Calculated properties

In the lab, Cs2MnSnTe4 (Fddd) shows a volume of 41.67 Å³/atom (diffraction).
Task: estimate the SevenNet-0 (machine-learned potential) result for orthorhombic Cs2MnSnTe4 (Fddd).
Answer: average volume per atom 44.7 Å3/atom

Q: What does r2SCAN+D3(BJ) give for monoclinic Sr4As3PF4 (Cm)?
A: The average volume per atom is 20.0 Å3/atom.

Task: estimate the DFT-PBEsol result for BaGaAlSe4 (P4/nbm).
Answer: average volume per atom 28.0 Å3/atom

Q: What does DFT-r2SCAN give for monoclinic Ti3Ni2Si4 (C2/m)?
A: The average volume per atom is 13.5 Å3/atom.

Q: What does DFT-PBEsol give for tetragonal InAl4PSb4 (I-4)?
A: The average volume per atom is 28.0 Å3/atom.

Task: estimate the DFT-r2SCAN result for monoclinic SnBiSe3 (P21/m).
Answer: average volume per atom 29.4 Å3/atom

Q: What does DFT-PBEsol give for triclinic BeAg2SnTeS3 (P1)?
A: The average volume per atom is 22.5 Å3/atom.

Task: estimate the PET-OMat-S (machine-learned potential) result for orthorhombic TiNb2TaCo4Si4 (Pmm2).
Answer: average volume per atom 13.6 Å3/atom

Task: estimate the DFT-PBEsol result for SrLa2SnO6 (P21/c).
Answer: average volume per atom 15.4 Å3/atom

Task: estimate the r2SCAN+rVV10 result for tetragonal Sc5Si3 (I4/mcm).
Answer: average volume per atom 19.1 Å3/atom

Q: What does r2SCAN+rVV10 give for monoclinic TaW2 (P21/m)?
A: The average volume per atom is 16.4 Å3/atom.

Q: What does DFT-r2SCAN give for cubic YScIrZn (F-43m)?
A: The average volume per atom is 19.2 Å3/atom.

Task: estimate the DFT-PBEsol result for hexagonal CaCuBi (P-62m).
Answer: average volume per atom 22.8 Å3/atom

Task: estimate the PET-MAD-S 1.6 (machine-learned potential) result for ScPdAuAg (I-4m2) (remark: doubtful: it relaxed to a cell whose proportions differ from the given one's by over 8%).
Answer: average volume per atom 17.1 Å3/atom

Task: estimate the DFT-r2SCAN result for tetragonal YPd2Ge2 (I4/mmm).
Answer: average volume per atom 18.2 Å3/atom

Task: estimate the r2SCAN+D3(BJ) result for La4H8BrCl3 (Pm).
Answer: average volume per atom 17.6 Å3/atom

Q: What does DFT (LDA) give for hexagonal AsSeCl (P63mc)?
A: The average volume per atom is 22.6 Å3/atom.

Q: What does DFT-PBEsol give for K2RbAg3O6 (P2/m)?
A: The average volume per atom is 16.1 Å3/atom.

Q: What does DFT-PBEsol give for Ce2Cu2In (P4/mbm)?
A: The average volume per atom is 21.2 Å3/atom.

Q: What does MACE-MPA-0 (machine-learned potential) give for orthorhombic RuCo4Ni (Amm2)?
A: The average volume per atom is 11.5 Å3/atom.

Q: What does r2SCAN-L give for monoclinic KLaHf2O6 (C2/m)?
A: The average volume per atom is 18.7 Å3/atom.

Measurements on LaNbO4 (C2/c) find a volume of 13.95 Å³/atom (diffraction).
Task: estimate the DFT-PBEsol result for fergusonite lanthanum niobate.
Answer: average volume per atom 13.6 Å3/atom

Task: estimate the DFT-PBEsol result for monoclinic Hf5ZrO2 (C2).
Answer: average volume per atom 16.8 Å3/atom

Q: What does DFT-r2SCAN give for PtCo2Cu2Al5 (C2/m)?
A: The average volume per atom is 13.5 Å3/atom.

Q: What does DFT-PBEsol give for monoclinic PtCuAl4 (C2/m)?
A: The average volume per atom is 16.4 Å3/atom.

Task: estimate the DFT-PBEsol result for Ti4In2C (I41/amd).
Answer: average volume per atom 15.9 Å3/atom

Task: estimate the DFT-PBEsol result for orthorhombic Ba2Y2AgAuTe6 (Amm2).
Answer: average volume per atom 30.8 Å3/atom

Task: estimate the DFT-PBEsol result for InHBr (C2/m).
Answer: average volume per atom 28.8 Å3/atom

Task: estimate the GFN1-xTB (tight binding) result for tetragonal Pb4STe3 (P4/mmm).
Answer: average volume per atom 28.5 Å3/atom

Q: What does DFT (LDA) give for Be2AlGaSi2N6 (P1)?
A: The average volume per atom is 9.1 Å3/atom.

Task: estimate the PET-OMat-S (machine-learned potential) result for tetragonal TiPd2Cd (P4/mmm).
Answer: average volume per atom 16.7 Å3/atom

Q: What does optPBE-vdW give for tetragonal MgCd4O5 (I4/m)?
A: The average volume per atom is 13.0 Å3/atom.